formula & space group & theory & remark & volume [Å³ per atom] & experimental value \\
\hline
AgZnGa & P3m1, #156 & PET-MAD-S 1.6 (machine-learned potential) & - & 16.2 & - \\
TlCoBiCl$_{6}$ & P312, #149 & r2SCAN & - & 30.6 & - \\
Ta$_{2}$O$_{5}$ & C2/m, #12 & OFR2 & doubtful: it relaxed to a cell whose proportions differ from the given one's by over 8% & 17.3 & Ta2O5 (Pmmm): volume = 12.73 Å³/atom (diffraction) \\
Mo2As3 & C2/m & r2SCAN & - & 17.4 & - \\
Cs2InBiI6 & Fm-3m & r2SCAN & - & 49.7 & - \\
Hf$_{2}$ZrAuN & P4/mmm, #123 & PBEsol & - & 16.8 & - \\
Fe13Ga3 & Amm2 & PBEsol & - & 11.4 & - \\
K$_{3}$H$_{2}$F & P-3m1, #164 & PBEsol & - & 20.6 & - \\